Simulation summary

| formula | space group | case | theory | volume [Å³/atom] | measured |
|---|---|---|---|---|---|
| C6H6INO | P21, no. 4 | pressure: 0.5 GPa | r²SCAN+D3(BJ) | 10.9 | - |
| α-cristobalite GeO2 | P41212, no. 92 | under uniaxial strain of -1% in the [100] direction | PET-OMAD-S (machine-learned potential) | 14.7 | unstrained GeO2 (P42/mnm): volume = 9.26 Å³/atom (diffraction) |
| SbSeI | P63mc, no. 186 | - | r²SCAN+D3(BJ) | 32.9 | SbSeI (Pnma): volume = 31.15 Å³/atom (diffraction) |
| NpSn3 | Pm-3m, no. 221 | - | DFT-LDA | 23.2 | volume = 24.77 Å³/atom (diffraction) |